Simulation summary

TM gives A15 Ta3Au (space group Pm-3n) an electronic density of states near the Fermi level (within about 0.2 eV) of 1.435 states/eV per atom. HSE06 gives NbZr<sub>3</sub> (space group Pmm2) an electronic density of states near the Fermi level (within about 0.2 eV) of 0.804 states/eV per atom and an avg. Fermi velocity v<sub>F</sub> of 4.345 10⁵ m/s. r2SCAN+rVV10 predicts that InGa3PSb3 (space group P3m1) (-3% uniaxial strain along [1-100], other dimensions held) has an electronic density of states near the Fermi level (within about 0.2 eV) of 0.073 states/eV per atom, a strain energy of 7.909 meV atom⁻¹ and a uniaxial stress (+ tensile, − compressive) of -3.073 GPa. PBEsol+D3(BJ) predicts that Cu<sub>2</sub>HgPbTe<sub>4</sub> (space group I-42m) has an electronic density of states near the Fermi level (within about 0.2 eV) of 0.288 states/eV per atom. optB88-vdW gives AlGa<sub>2</sub>Pd<sub>2</sub>Y (space group P-3m1) (cell parameters taken from YPd<sub>2</sub>ZnGa<sub>2</sub>) an electronic density of states near the Fermi level (within about 0.2 eV) of 0.465 states/eV per atom. AM05 predicts that Rh3PtGa2 (space group P2/m) has an electronic density of states near the Fermi level (within about 0.2 eV) of 0.714 states/eV per atom. PBEsol gives MoNbTaW (space group P4mm) an electronic density of states near the Fermi level (within about 0.2 eV) of 0.601 states/eV per atom, an avg. Fermi velocity v<sub>F</sub> of 7.218 10⁵ m/s, a Hill shear modulus of 86.03 GPa, a modulus of elasticity (Hill average) of 231.3 GPa, a C11 of 402.6 GPa and a C12 of 171.8 GPa. Experimentally, MoNbTaW (Im-3m) has a Young's modulus of 220 GPa. r²SCAN predicts that epsilon-FeSi-type nickel monosilicide (+2.4% [001] uniaxial strain, lateral dimensions fixed) has an electronic density of states near the Fermi level (within about 0.2 eV) of 0.316 states/eV per atom, a strain energy of 4.885 meV atom⁻¹ and a uniaxial stress (+ tensile, − compressive) of 5.524 GPa. HSE06 gives C<sub>2</sub>HfV<sub>2</sub> (space group Immm) an electronic density of states near the Fermi level (within about 0.2 eV) of 0.262 states/eV per atom, a Hill shear modulus of 161.2 GPa, a modulus of elasticity (Hill average) of 388.7 GPa, a Poisson's ratio from the Hill-averaged bulk and shear moduli of 0.205, a longitudinal sound velocity v<sub>l</sub> (polycrystalline) of 7.141 km/s and a transverse wave speed c<sub>T</sub> in a polycrystalline solid of 4.349 km/s. mBEEF gives LaNiCu2 (space group R-3m) (on the lattice of SrNiCu2) an electronic density of states near the Fermi level (within about 0.2 eV) of 0.858 states/eV per atom and an avg. Fermi velocity v<sub>F</sub> of 2.609 10⁵ m/s. optB86b-vdW gives CoNiCuSn2 (space group P3m1) an electronic density of states near the Fermi level (within about 0.2 eV) of 0.585 states/eV per atom. LDA+SOC predicts that L10 CoPt (space group P4/mmm) (uniaxially strained by -2% along [001]) has an electronic density of states near the Fermi level (within about 0.2 eV) of 1.290 states/eV per atom, a largest local spin magnetic moment μ<sub>spin</sub> of 1.715 μ_B and a largest orbital moment magnitude on any atom of 0.085 μ_B. Experiment gives CoPt (P4/mmm) an ordered moment of 1.7 μB (for Co, on a powder). r²SCAN gives CaLaIrCu (space group Amm2) an electronic density of states near the Fermi level (within about 0.2 eV) of 0.533 states/eV per atom and an avg. Fermi velocity v<sub>F</sub> of 4.189 10⁵ m/s. rVV10 gives Ge<sub>3</sub>S<sub>3</sub>SeTe<sub>2</sub> (space group P31m) an electronic density of states near the Fermi level (within about 0.2 eV) of 0.790 states/eV per atom. r2SCAN+SOC predicts that La<sub>3</sub>STe<sub>2</sub> (space group P-3m1) (under an applied pressure of 4 GPa) has an electronic density of states near the Fermi level (within about 0.2 eV) of 0.626 states/eV per atom. LDA predicts that MgPdPtSn (space group Pmmm) has an electronic density of states near the Fermi level (within about 0.2 eV) of 0.368 states/eV per atom and an avg. Fermi velocity v<sub>F</sub> of 8.270 10⁵ m/s. LDA predicts that BaAgBr6 (space group R-3m) has an electronic density of states near the Fermi level (within about 0.2 eV) of 0.359 states/eV per atom. optB88-vdW gives Ge<sub>2</sub>LaPt<sub>2</sub> (space group I4/mmm) (cell parameters taken from LaNi<sub>2</sub>Ge<sub>2</sub>) an electronic density of states near the Fermi level (within about 0.2 eV) of 0.646 states/eV per atom. HSE06 predicts that Al<sub>2</sub>AsIn<sub>2</sub>N<sub>2</sub>P (space group Pmm2) ((100)-plane biaxial strain: +2%, cell clamped out of plane) has an electronic density of states near the Fermi level (within about 0.2 eV) of 0.072 states/eV per atom, a strain energy of 10.50 meV atom⁻¹ and a mean in-plane normal stress in the tension-positive convention of 4.553 GPa. r2SCAN+D3(BJ) gives lanthanum dibromide (space group R3m) ((0001)-plane biaxial strain: +2.4%, cell clamped out of plane) (remark: doubtful: the average over energy may be far from the value at the Fermi level itself, and can even change the other way) an electronic density of states near the Fermi level (within about 0.2 eV) of 1.539 states/eV per atom. LDA predicts that MnV<sub>2</sub> (space group I4/mmm) (ε<sub>biax</sub> = -0.5% in the (110) plane) has an electronic density of states near the Fermi level (within about 0.2 eV) of 0.468 states/eV per atom, an avg. Fermi velocity v<sub>F</sub> of 5.523 10⁵ m/s, a strain energy of 0.676 meV atom⁻¹ and a mean in-plane normal stress in the tension-positive convention of -1.990 GPa. HSE06 predicts that Pt<sub>2</sub>RhSc (space group P4/mmm) (uniaxially strained by +2% along [100]) has an electronic density of states near the Fermi level (within about 0.2 eV) of 0.611 states/eV per atom, an avg. Fermi velocity v<sub>F</sub> of 5.527 10⁵ m/s, a strain energy of 4.267 meV atom⁻¹ and a uniaxial stress (+ tensile, − compressive) of 4.506 GPa. HSE12s predicts that MgSc2Ta (space group Cmmm) (remark: doubtful: it relaxed to a cell whose proportions differ from the given one's by over 8%) has an electronic density of states near the Fermi level (within about 0.2 eV) of 0.857 states/eV per atom and an avg. Fermi velocity v<sub>F</sub> of 2.776 10⁵ m/s. r²SCAN predicts that Ti2Rh4SiGe (space group Cmmm) (+1.5% biaxial strain in the (001) plane) has an electronic density of states near the Fermi level (within about 0.2 eV) of 0.349 states/eV per atom, a strain energy of 9.236 meV atom⁻¹ and a mean in-plane normal stress in the tension-positive convention of 6.962 GPa.